DFT results

Task: estimate the r2SCAN meta-GGA result for half-Heusler ZrIrAs (remark: without LO-TO splitting).
Answer: highest zone-center phonon 221 cm-1

Task: estimate the PET-OMat-S (machine-learned potential) result for tetragonal ZrAgAu (I4mm) (cell parameters taken from TiAgAu) (remark: without LO-TO splitting).
Answer: highest zone-center phonon 226 cm-1

In the lab, SnBi2Te4 (R-3m) shows a highest zone-centre phonon of 131 cm⁻¹ (single crystal, Raman at 514 nm).
Task: estimate the r²SCAN+rVV10 result for SnBi2Te4 (R-3m) (remark: without LO-TO splitting).
Answer: highest zone-center phonon 143 cm-1

Task: estimate the DFT-LDA result for tetragonal Zn<sub>2</sub>SnSe<sub>4</sub> (I-4) (remark: without LO-TO splitting).
Answer: highest zone-center phonon 242 cm-1

Task: estimate the r2SCAN meta-GGA result for CsRbScInO4 (P2/m) (remark: without LO-TO splitting).
Answer: highest zone-center phonon 500 cm-1

Q: What does r2SCAN meta-GGA give for orthorhombic Ga<sub>5</sub>AlP<sub>4</sub>Sb<sub>2</sub> (Pmm2) (+1.5% (001) biaxial strain) (remark: without LO-TO splitting)?
A: The highest zone-center phonon is 403 cm-1.

Q: What does MACE-MPA-0 (machine-learned potential) give for orthorhombic MgFeO<sub>4</sub> (Pnc2) (remark: without LO-TO splitting)?
A: The highest zone-center phonon is 498 cm-1.

Q: What does PBEsol+D3(BJ) give for tetragonal BaLaS<sub>2</sub>F (P4/nmm) (+1% (100) biaxial strain) (remark: without LO-TO splitting)?
A: The highest zone-center phonon is 374 cm-1.

Q: What does BEEF-vdW give for orthorhombic Mo<sub>2</sub>RhNi (Pmmm) (remark: without LO-TO splitting)?
A: The highest zone-center phonon is 234 cm-1.

Task: estimate the r2SCAN meta-GGA result for Ba2IrZnO6 (Fm-3m) (-1% biaxial strain in the (001) plane) (remark: not the ground state; without LO-TO splitting).
Answer: highest zone-center phonon 742 cm-1

Task: estimate the PBEsol+D3 result for tetragonal Cs<sub>2</sub>MgPbS<sub>4</sub> (I-42m) (remark: without LO-TO splitting).
Answer: highest zone-center phonon 333 cm-1

Task: estimate the PET-MAD-S 1.6 (machine-learned potential) result for tetragonal RbNaCaH<sub>4</sub> (I4mm) (remark: without LO-TO splitting).
Answer: highest zone-center phonon 1304 cm-1

Task: estimate the DFT (PBEsol) result for tetragonal Si<sub>5</sub>CGe<sub>4</sub> (I-4m2) (under +2.4% shear between [110] and [001]) (remark: without LO-TO splitting).
Answer: highest zone-center phonon 517 cm-1

Task: estimate the DFT-LDA result for Cs2TlInI4 (P2/m) (remark: without LO-TO splitting).
Answer: highest zone-center phonon 78 cm-1

Task: estimate the PET-OMat-S (machine-learned potential) result for monoclinic In<sub>3</sub>Se<sub>2</sub>S<sub>2</sub> (C2/m) (-4.5% (001) biaxial strain) (remark: without LO-TO splitting).
Answer: highest zone-center phonon 249 cm-1

Task: estimate the HSE06 hybrid DFT result for orthorhombic TiAgZnAl (Pmmm) (remark: doubtful: it relaxed to a cell whose proportions differ from the given one's by over 8%; without LO-TO splitting).
Answer: highest zone-center phonon 345 cm-1

Task: estimate the DFT (PBEsol) result for hexagonal KNbTe<sub>2</sub> (P-6m2) (remark: without LO-TO splitting).
Answer: highest zone-center phonon 263 cm-1

Task: estimate the HSE06 hybrid DFT result for rhombohedral Ti<sub>2</sub>CuAl<sub>3</sub> (R-3m) ((11-20) in-plane biaxial strain of +2.25%, no out-of-plane cell relaxation) (remark: without LO-TO splitting).
Answer: highest zone-center phonon 498 cm-1

Task: estimate the DFT (PBEsol) result for tetragonal Sr<sub>4</sub>BaO<sub>5</sub> (I4/mmm) (remark: without LO-TO splitting).
Answer: highest zone-center phonon 438 cm-1

Q: What does DFT (PBEsol) give for orthorhombic Y<sub>4</sub>AsBiSb<sub>2</sub> (Cmmm) (-3.6% (001) biaxial strain) (remark: without LO-TO splitting)?
A: The highest zone-center phonon is 226 cm-1.

Q: What does rVV10 give for Nb3SeTe8 (C2/m) (remark: without LO-TO splitting)?
A: The highest zone-center phonon is 223 cm-1.

Q: What does HSE06 hybrid DFT give for cubic LaPdSb (F-43m) (remark: without LO-TO splitting)?
A: The highest zone-center phonon is 146 cm-1.

Q: What does r2SCAN meta-GGA give for trigonal GaAl<sub>2</sub>Sb<sub>3</sub> (P31m) (remark: without LO-TO splitting)?
A: The highest zone-center phonon is 320 cm-1.

Q: What does r2SCAN meta-GGA give for tetragonal Mg<sub>2</sub>Mn<sub>2</sub>Ti (I4/mmm) (remark: doubtful; without LO-TO splitting)?
A: The highest zone-center phonon is 270 cm-1.

Q: What does rVV10 give for rhombohedral Ti<sub>3</sub>Te<sub>4</sub> (R-3m) (remark: without LO-TO splitting)?
A: The highest zone-center phonon is 222 cm-1.

Q: What does r2SCAN meta-GGA give for cubic Mg<sub>3</sub>Al (Fm-3m) (remark: without LO-TO splitting)?
A: The highest zone-center phonon is 268 cm-1.

Task: estimate the DFT (PBEsol) result for orthorhombic Al<sub>4</sub>P<sub>2</sub>AsSb (Pmm2) (remark: without LO-TO splitting).
Answer: highest zone-center phonon 399 cm-1

Q: What does DFT (PBEsol) give for monoclinic MgAg<sub>2</sub>Al<sub>2</sub> (C2/m) (+2.4% (001) biaxial strain) (remark: without LO-TO splitting)?
A: The highest zone-center phonon is 311 cm-1.

Q: What does MACE-MPA-0 (machine-learned potential) give for tetragonal Ti<sub>2</sub>Pt<sub>3</sub>Ga (P4/mmm) (remark: without LO-TO splitting)?
A: The highest zone-center phonon is 228 cm-1.

Q: What does r2SCAN meta-GGA give for tetragonal Mg<sub>4</sub>GeSe<sub>5</sub> (I4/m) (+0.5% (001) biaxial strain) (remark: without LO-TO splitting)?
A: The highest zone-center phonon is 227 cm-1.

Task: estimate the PBEsol+D3 result for CaClI (C2/m) (+3% uniaxial strain along [001]) (remark: without LO-TO splitting).
Answer: highest zone-center phonon 244 cm-1

Q: What does PET-OMat-S (machine-learned potential) give for tetragonal WNi<sub>3</sub>Cu<sub>2</sub> (P4/mmm) (remark: without LO-TO splitting)?
A: The highest zone-center phonon is 269 cm-1.